First-principles data

Experimentally, bulk SrCuSF (P4/nmm) has a band gap of 3.1 eV. r²SCAN gives the (100) SrCuSF surface in P4/nmm, no. 129 (t_film = 9.7 Å) a computed energy gap of 1.96 eV.